Computed values

* NbRuRhCo (space group Pmmm), (001) in-plane biaxial strain of +1.5%: DFT (PBEsol) longest distance from Ru to its first shell of neighbours 2.689 Å, strain normal to the (001) plane -1.433 %
* Ga2TeSe (space group P-6m2), +2.4% biaxial strain in the (0001) plane: PET-OMat-S+D3(BJ) (machine-learned potential) lowest optical phonon at the zone centre (negative if imaginary) 19.82 cm⁻¹
* ordered Sr0.5Ca0.5HfO3 (space group I-42m), (001) in-plane biaxial strain of -2.4%: DFT (PBEsol) computed band gap 4.10 eV
* CsRbMg2I6 (space group P-6m2): DFT (PBE) volume 42.9 Å³/atom
* AgYOS (space group Pmm2): DFT (PBE) volume 19.0 Å³/atom
* GeTiO4 (space group F-43m), (001) in-plane biaxial strain of -1.5%: rigid-ion Morse (force field) volume 21.8 Å³/atom
* SrAl2PbO6 (space group P4/mmm): RPBE+D3 density of states within about 0.2 eV of the Fermi level 0.549 states/eV per atom
* ordered PdNiSi0.5Ge1.5 (space group Pm), (001) in-plane biaxial strain of -2%: r2SCAN+rVV10 density of states within about 0.2 eV of the Fermi level 0.331 states/eV per atom
* Sn3N2P2 (space group P2_1/m): DFT (PBEsol) volume 20.0 Å³/atom
* rutile-type magnesium fluoride, (001) in-plane biaxial strain of -1%: DFT (PBE) volume 11.1 Å³/atom; vs measured: unstrained MgF2 (P42/mnm): volume = 10.88 Å³/atom (diffraction)
* Al6P4SbAs (space group Pm): PET-MAD-S 1.6+D3(BJ) (machine-learned potential) shear modulus (Hill average) 41.34 GPa, Young's modulus (Hill average) 104.3 GPa
* ThCr2Si2-type BaCo2As2, ferromagnetic configuration: DFT (PBE) net magnetic moment 0.20 μB/atom
* Na3Hg (space group Fm-3m): SCAN density of states within about 0.2 eV of the Fermi level 0.429 states/eV per atom, mean Fermi velocity 7.842 10⁵ m/s
* Lu2NAs (space group P3m1): PBE0@PBE computed band gap 2.25 eV
* NbSnS3Se (space group P3m1), on the lattice of VSnS3Se: PBE+D3(BJ) density of states within about 0.2 eV of the Fermi level 0.407 states/eV per atom
* ordered Ga0.25In0.75Sb (space group Amm2), uniaxial strain ∥ [010]: +3.6%, transverse dimensions constant: SevenNet-l3i5 (machine-learned potential) energy relative to the unstrained cell 7.313 meV/atom, uniaxial stress, positive in tension 1.827 GPa
* ordered Sn0.5Si0.25Ge0.25O2 (space group Immm), (001) plane strained biaxially by -2.25%, remaining dimensions unchanged: DFT (PBEsol) hole mass (harmonic mean over directions) 1.326 m_e, energy relative to the unstrained cell 24.81 meV/atom, mean in-plane stress, positive in tension -17.44 GPa
* AlNbO4 (aluminum niobate) (space group P-4m2): GW (G0W0@PBE) computed band gap 3.55 eV
* GeHf2O6 (space group C222), +2% biaxial strain in the (100) plane, other dimensions held: hybrid DFT (HSE06) computed smallest direct gap 5.836 eV
* CaPbTe2 (space group P4/mmm): PET-OMAD-S (machine-learned potential) volume 32.5 Å³/atom
* rutile tin dioxide (space group P4_2/mnm), (001) in-plane biaxial strain of +1.6%: DFT (r2SCAN) hole mass (harmonic mean over directions) 1.455 m_e, energy relative to the unstrained cell 6.014 meV/atom, mean in-plane stress, positive in tension 4.859 GPa
* YScInN3 (space group I4mm), (100) plane strained biaxially by +2%, remaining dimensions unchanged: DFT (r2SCAN) (remark: doubtful) mean electron effective mass 0.35 m_e
* ZrTa2C3 (space group Immm): PET-MAD-S 1.6 (machine-learned potential) volume 11.7 Å³/atom
* HfZrN2 (space group P-3m1), P-3m1 order with 38% unlike pairs: PET-OMat-S (machine-learned potential) volume 11.9 Å³/atom
* TiSi2O6 (space group C222), -2.4% strain applied along the [010] axis: DFT (PBE) (remark: without LO-TO splitting) highest zone-center phonon frequency 1131 cm-1
* ordered In0.5Ga0.5AlO3 (space group Cm), (100) in-plane biaxial strain of +3%: DFT (PBEsol) computed band gap 2.19 eV
* Li2PtC2 (space group P-3m1), +1% strain applied along the [11-20] axis: DFT (PBE) computed band gap 0.00 eV
* LiBiI4 (space group Imma), +1% biaxial strain in the (001) plane: DFT (r2SCAN) longest distance from Bi to its first shell of neighbours 3.128 Å, strain normal to the (001) plane -0.971 %
* AgBiPCl (space group Pmn21): revPBE+D3(BJ) (remark: doubtful: it includes the strain energy of another functional's geometry) formation energy -0.23 eV/atom
* silicon-XII: DFT (PBEsol) (remark: doubtful) shear modulus (Hill average) 61.20 GPa, Young's modulus (Hill average) 148.4 GPa, Poisson's ratio (Hill average) 0.213, Vickers hardness (empirical estimate) 9.241 GPa, longitudinal speed of sound in a polycrystal 7.987 km/s, transverse speed of sound in a polycrystal 4.825 km/s; vs measured: Si (Fd-3m): shear modulus = 65 GPa, Young's modulus = 179 GPa, Vickers hardness = 12 GPa, longitudinal speed of sound = 8.43 km/s (approximate, anisotropic), transverse speed of sound = 5.4 km/s; Si (cubic, Fd-3m): Poisson's ratio = 0.28
* InGaAlN3 (space group Cm), (010) in-plane biaxial strain of -1.2%: r2SCAN+rVV10 computed smallest direct gap 1.694 eV
* ordered In0.5Ga0.5S (space group R3m), (0001) in-plane biaxial strain of -2%: r2SCAN+D4 hole mass (harmonic mean over directions) 0.399 m_e